gallium monosulfide (GaS) (R-3m) / r2SCAN+rVV10 / calculated lowest direct band-gap energy E_dir: 2.121 eV [experiment: GaS (3-layer polytype, R-3m): band gap 2.55 eV (film, room-temperature photoluminescence)]
ordered MnAl0.75In0.25 (I4/mmm) / GGA-PBEsol / MnAl–MnIn mixing energy (P4/mmm endmembers as reference): 52.02 meV per atom / Poisson's ratio νH in the Hill approximation: 0.254 / polycrystalline longitudinal elastic wave velocity vl: 6.212 km/s / shear sound speed (polycrystalline): 3.568 km/s / elastic Debye temperature θD: 493.4 K
IrGaAl2 (Cmcm), cell parameters taken from CoGaAl2 / GGA-PBEsol / electron-phonon coupling parameter: 0.507 / electron mean free path (EMFP) at room temperature: 7.428 nm
ZrSSe (P2_1/m), (100) plane strained biaxially by +1.5% / optPBE-vdW / min. optical phonon freq. at Γ (imag. as negative): 59.69 cm^-1